{"compound": "ordered Hf₀.₅Zr₀.₅O₂", "space_group": "Pban, orthorhombic", "method": "DFT-PBE", "atomic volume [Å3/atom]": 11.4}
{"compound": "HfWO₅", "space_group": "Pmn2₁, orthorhombic", "method": "HSE06@PBE", "computed bandgap [eV]": 2.58}
{"compound": "LuYO3", "space_group": "P3m1", "method": "DFT (r2SCAN)", "computed direct band gap [eV]": 5.090}
{"compound": "RbCsPtI₆", "space_group": "F4̄3m, cubic", "method": "DFT-PBEsol", "isotropic shear modulus μ (Hill approximation) [GPa]": 5.97, "E_VRH [GPa]": 15.35, "elastic constant C11 [GPa]": 17.05, "elastic constant C12 [GPa]": 9.29, "elastic constant C44 [GPa]": 7.97}
{"compound": "TiSe₂", "system": "2D slab", "method": "SevenNet-0 (machine-learned potential)", "average in-plane Young's modulus of the sheet [N/m]": 33.21}
{"compound": "BaPbF₄", "space_group": "R3̄m, rhombohedral", "method": "DFT (LDA)", "computed bandgap [eV]": 4.44}
{"compound": "hexagonal NiSb", "system": "+2% biaxial strain in the (0001) plane", "method": "DFT (r2SCAN)", "atomic volume [Å3/atom]": 17.5, "measured": "unstrained NiSb (P63/mmc): volume = 17.22 Å³/atom (diffraction)"}
{"compound": "ordered Mg₀.₅Zn₀.₅S₀.₅Se₀.₅", "space_group": "P3m1, trigonal", "system": "at 6 GPa", "method": "DFT (r2SCAN)", "me* [m_0]": 0.22}
{"compound": "Pt₃Se₄Te₂", "system": "2D slab", "method": "DFT-PBEsol", "electronic DOS in a window of about ±0.2 eV centered on the Fermi energy [states/eV per atom]": 0.270}
{"compound": "CoPtSi2", "space_group": "Pmc21", "system": "+3.38% shear strain between [100] and [010]", "method": "DFT (r2SCAN)", "electronic DOS in a window of about ±0.2 eV centered on the Fermi energy [states/eV per atom]": 0.197, "strain-induced change in total energy [meV atom⁻¹]": 6.191, "tangential stress [GPa]": 4.425}
{"compound": "Li2Ag3F6", "space_group": "C2/m", "method": "DFT-PBE", "remark": "doubtful: the average over energy may be far from the value at the Fermi level itself, and can even change the other way", "electronic DOS in a window of about ±0.4 eV centered on the Fermi energy [states/eV per atom]": 0.410}
{"compound": "CuAl₂", "space_group": "Fm3̄m, cubic", "system": "on the lattice of PtAl2", "method": "DFT-PBE", "wavenumber of the lowest-lying optical phonon at the Brillouin zone centre (negative if imaginary) [cm⁻¹]": 217.8}
{"compound": "Li₄TiO₄", "space_group": "Cmcm, orthorhombic", "method": "HSE03", "computed bandgap [eV]": 6.08}
{"compound": "YTiSi", "space_group": "P4/nmm, tetragonal", "method": "MACE-MPA-0 (machine-learned potential)", "atomic volume [Å3/atom]": 20.3}
{"compound": "Y₂Sc₄InN₇", "space_group": "Cm, monoclinic", "system": "-0.75% uniaxial strain along [100]", "method": "PET-OMAD-S (machine-learned potential)", "atomic volume [Å3/atom]": 12.2}
{"compound": "Au₂GeS₃", "space_group": "Fdd2, orthorhombic", "method": "PET-OMat-S (machine-learned potential)", "bulk modulus K [GPa]": 28}
{"compound": "Mg₂CeLa", "space_group": "Fm3̄m, cubic", "system": "+0.5% biaxial strain in the (001) plane", "method": "DFT-PBEsol", "computed bandgap [eV]": 0.00}
{"compound": "ordered AlTa₀.₅Nb₀.₅O₄", "space_group": "Cm, monoclinic", "system": "+2.4% biaxial strain in the (001) plane", "method": "DFT-PBEsol", "strain-induced change in total energy [meV atom⁻¹]": 15.53, "avg. in-plane stress (+ = tension) [GPa]": 8.422}
{"compound": "CuBiS2", "space_group": "Amm2", "method": "DFT-PBEsol", "computed bandgap [eV]": 0.00, "measured": "CuBiS2 (Pnma): band gap = 1.65 eV (approximate value)"}
{"compound": "CoFe", "space_group": "P6̄m2, hexagonal", "method": "MACE-MPA-0 (machine-learned potential)", "atomic volume [Å3/atom]": 11.6, "measured": "CoFe (Pm-3m): volume = 11.66 Å³/atom (diffraction)"}
{"compound": "Ge5Si", "space_group": "P3m1", "system": "-2% biaxial strain in the (0001) plane", "method": "GFN1-xTB (tight binding)", "remark": "without LO-TO splitting", "maximum zone-center phonon frequency (no LO-TO splitting) [cm⁻¹]": 340}
{"compound": "Ru4Ge3Si", "space_group": "R3", "system": "-1.5% biaxial strain in the (0001) plane, other dimensions held", "method": "DFT-PBE", "average distance from each atom to its closest neighbor [Å]": 2.438, "minimum first-shell distance around Si [Å]": 2.425, "largest Si–ligand distance in the first coordination shell [Å]": 2.440}
{"compound": "Cr₃Se₄", "space_group": "C2/m, monoclinic", "system": "no spin", "method": "DFT-PBEsol", "atomic volume [Å3/atom]": 15.5}
{"compound": "Fe3CoPt3Ni5", "space_group": "Pmm2", "system": "+3% biaxial strain in the (001) plane", "method": "DFT-PBEsol", "largest Fe–ligand distance in the first coordination shell [Å]": 2.631, "εzz (z normal to the (001) plane) [%]": -3.327}